Simulation summary

With AM05, we obtain for a neutral Ge vacancy in Si4Ge3C [P-43m] (32-atom cell, from the pure elements) (remark: doubtful: it includes the strain energy of another functional's geometry) a formation energy of 2.3 eV. With PBEsol, we obtain for the (010) surface plane of Ag1 Hf1 Rb1 Te3 [P21/m, No. 11] (4.2 Å film) an ionization potential (IP) of 5.2 eV. Calculations on the (101) surface plane of As2 Ba1 Co2 [I4/mmm, No. 139] (7.3 Å film) with PBEsol (remark: doubtful) yield a net magnetization of 0.0 μB per atom. Calculations on the (10-10) surface plane of ε-TiO (11.4 Å film) with PET-OMat-S (machine-learned potential) yield a surface energy of 1.5 J m⁻². With HSE06@PBE, we obtain for the (010) surface plane of monoclinic ZrO2 [P21/c, No. 14] (5.2 Å film) an ionization potential (IP) of 5.1 eV. With SevenNet-l3i5+D3(BJ) (machine-learned potential), we obtain for a neutral O vacancy defect (next to 6 Mg) in ordered Mg0.75Zn0.25O [Pm-3m, No. 221] (32-atom cell, from the pure elements) a formation energy of 7.6 eV. Calculations on neutral Nb on the W site (site 2 of 2) in ordered NbWSe2.5Te1.5 [P3m1, No. 156] (36-atom cell) with LDA (remark: doubtful) yield a density of states within about 0.4 eV of the Fermi energy of 0.525 states/eV per atom. Calculations on the (010) surface plane of ordered Ga0.75Al0.25N [C2/m, No. 12] (7.5 Å film) with HSE06 (remark: doubtful: the step to a band edge, which was taken from another method's bands, may not hold here) yield an ionization potential (IP) of 5.2 eV. With PBE, we obtain for the (111) surface plane of Al3 Ir1 [Pm-3m, No. 221] (13.3 Å film) (remark: doubtful: it includes the strain energy of another functional's geometry) a surface energy of 0.8 J m⁻². With vdW-DF-cx, we obtain for the (010) surface plane of ordered In0.75Ga0.25As [Cm, No. 8] (10.6 Å film) an EA of 4.0 eV. Calculations on the (100) surface plane of Ca1 Ge2 Mn2 [I4/mmm, No. 139] (3.9 Å film) with PBEsol yield a mean NN distance of 2.517 angstrom, a slab thickness d between the centres of the outermost atoms of 2.446 angstrom and a separation of the closest pair of atoms of 2.387 angstrom. Calculations on ordered GaSb0.25P0.75 [P-43m, No. 215] with PBEsol yield an arithmetic mean of the Voigt and Reuss shear moduli of 45.20 GPa, a Hill Young's modulus EH of 112.5 GPa, an E_mix (ref. GaSb and GaP, both F-43m) of 60.42 meV/atom, a VRH Poisson's ratio of 0.245, an empirical Vickers hardness estimate of 6.825 GPa and a speed of sound (longitudinal, polycrystalline) of 5.362 km s⁻¹. Calculations on a sheet of Cl8 Nb3 [P-3m1, No. 164] (2 layers) with LDA yield a density of states within about 0.2 eV of the Fermi energy of 0.467 states/eV per atom. With EAM (force field), we obtain for CoCu2 [P-3m1] a bulk modulus B0 of 133 GPa. Experimentally, undoped GaP0.5As0.5 (alloy, F-43m) has a band gap of 2.0 eV (300 K). Calculations on neutral Ga on the P site (site 2 of 2) in ordered GaP0.5As0.5 [R3m, No. 160] (32-atom cell) with rSCAN yield a theoretical maximum bandgap in the neighbourhood of the Fermi energy of 0.787 eV and a theoretical electronic gap between occupied and empty levels of 0.000 eV. Experiment gives NbSe2 (P63/mmc) a work function of 5.9 eV. Calculations on a sheet of 2H-NbSe2 (2 layers) with rev-vdW-DF2 yield an E_vac − EF of 5.8 eV. Calculations on neutral interstitial O in wurtzite AlN (36-atom cell, Al-rich) with LDA (remark: doubtful: it includes the strain energy of another functional's geometry) yield a formation energy of 0.8 eV. Calculations on the (001) surface plane of monoclinic Ga2O3 (17.1 Å film) with SevenNet-l3i5 (machine-learned potential) yield a surface energy of 1.0 J m⁻². Calculations on the (010) surface plane of orthorhombic Sr2Si (7.7 Å film) with PET-OMAD-S (machine-learned potential) yield a surface energy of 0.6 J m⁻². With PBE, we obtain for the (001) surface of CoAl2 [I4/mmm] (12.4 Å film) an E_vac − EF of 3.1 eV. With PBE, we obtain for a neutral Al interstitial in Al1 Ga5 N6 [P31m, No. 157] (36-atom cell) a largest displacement of a host atom of 1.184 angstrom. With PBE0@PBE, we obtain for GaAlN2 [P3m1] a theoretical maximum bandgap in the neighbourhood of the Fermi energy of 4.645 eV and a theoretical electronic gap between occupied and empty levels of 4.645 eV. With PBEsol, we obtain for the (100) surface plane of Mo5 W1 [C2/m, No. 12] (3.8 Å film) a surface energy of 3.3 J m⁻². Calculations on Mg1 O5 Zr2 [Cmcm, No. 63] with rigid-ion Morse (force field) (remark: without LO-TO splitting) yield a highest phonon wavenumber at q = 0 (without LO–TO splitting) of 899 cm^-1. Calculations on a neutral Sr vacancy defect in ordered Ba0.5Sr0.5F2 [Pmn21, No. 31] (24-atom cell, from the pure elements) with PBE yield a formation energy of 12.6 eV. Calculations on a sheet of Cl4 Cr1 O4 V3 with PBE yield a theoretical band gap of 0.0 eV. With LDA, we obtain for the (001) surface plane of FeB-type TiB (4.5 Å film) a mean NN distance of 1.941 angstrom, a slab thickness d between the centres of the outermost atoms of 3.277 angstrom and a separation of the closest pair of atoms of 1.731 angstrom. Calculations on the (110) surface plane of rock salt ZnO (10.6 Å film) with PBEsol yield a surface energy of 1.6 J m⁻². Measurements on SnS2 (P-3m1) find an electron affinity of 4.2 eV. With LDA, we obtain for a sheet of 2H-SnS2 (2 layers) an EA of 5.6 eV. Calculations on Se substituting for P in TiPI [P3m1] (1 in 9) with r²SCANh yield a theoretical maximum bandgap in the neighbourhood of the Fermi energy of 0.655 eV, a theoretical electronic gap between occupied and empty levels of 0.532 eV, a total magnetic moment per cell of 1 μ_B and a maximum spin magnetic moment on a single atom of 0.127 μ_B. Calculations on a S dopant on a C site (next to 6 Ta) in C3 Ta2 Ti1 [P-3m1, No. 164] (1 in 12) with MACE-MPA-0 (machine-learned potential) yield an energy of substitution of 1.4 eV. With WC, we obtain for the (11-20) surface plane of Co1 Mn1 [P-6m2, No. 187] (7.3 Å film) (remark: doubtful) a theoretical band gap of 0.0 eV.